First-principles data

[HSE06+D3] monoclinic NaLaI4 (P2/m): formation energy = -1.58 eV per atom
[r²SCAN] tetragonal BaCu2P2 (I4/mmm): ρ = 6.03 g/cm3, energy relative to competing phases = 77 meV/atom, E_coh = 3.90 eV per atom, Fermi-level density of states = 0.13 per eV per atom
[r²SCAN] YCo (Pm-3m), (210) surface: surface energy per unit area = 1.58 J/m^2
[r²SCAN] tetragonal RbCuAlF6 (P4mm): max. atomic moment = 0.73 μB, magnetisation μ_0M = 0.00 T, energy by which FM order is favored over the best competing order = -53 meV per magnetic atom
[the learned potential PET-OMATPES, at its own relaxed structure and not DFT's] trigonal Ba6Ni3Rh7In2 (P-3m1): MLIP-relaxed volume = 21.09 Å³ per atom, MLIP formation energy (MLIP-relaxed structures) = -0.186 eV per atom, ΔE_MLIP vs. competing phases (all phases MLIP-relaxed) = 155 meV/atom
[r2SCANh] Ba2YBiO6 (R-3): total magnetic moment per atom = 0.00 μB per atom
[HSE06+D3] rhombohedral NaCuBe2As2 (R-3m): calculated VBM–CBM gap = 1.02 eV
[rev-vdW-DF2] tetragonal NaMgAs (P4/nmm): volume per atom = 22.9 Å³ per atom; vs lab value: volume = 23.18 Å³/atom (diffraction)
[r²SCAN] trigonal Li2Ir (P-3m1): bulk modulus = 76 GPa
[r²SCAN] monoclinic LiBH4S4 (Pc): volume per atom = 15.4 Å³ per atom
[r²SCAN] orthorhombic Pt2CdZn3 (Cmmm): modulus of rigidity = 42 GPa, elastic modulus (E) = 113 GPa
[r2SCAN+U] hexagonal VF3 (P6/mmm): formation energy = -3.18 eV per atom; vs lab value: VF3 (R-3c): formation enthalpy = -1297 kJ/mol (298.15 K)
[HSE06] Ca(BH4)2 (P42/m): total magnetic moment per atom = 0.00 μB per atom
[r2SCAN+rVV10] tetragonal Li7Sn3Te3I7 (P4/mmm): total magnetic moment per atom = 0.00 μB per atom
[r²SCAN] rhombohedral LiTlO2 (R-3m): total magnetic moment per atom = 0.00 μB per atom
[r²SCAN] LaCuBiSb (P4/nmm): volume per atom = 26.1 Å³ per atom